Computed values

SrPbHf₂O₆ [P4/mmm] / GGA-PBE / calculated Eg (direct): 3.161 eV
GeBi₄Te₇ [P3̄m1] / LDA / calculated Eg (direct): 0.259 eV [lab value: band gap = 0.22 eV (0 K)]
ordered Sn₀.₅Ge₀.₅C₇ [P4̄2m] / r2SCAN+rVV10+SOC / calculated Eg (direct): 1.948 eV
low quartz (silica), uniaxial ε_[0001] = -3.6%, ε⊥ = 0 / HSE06@PBE / calculated Eg (direct): 7.918 eV [lab value: unstrained SiO2 (P42/mnm): optical gap = 8.75 eV (single crystal, 290 K, optical absorption threshold)]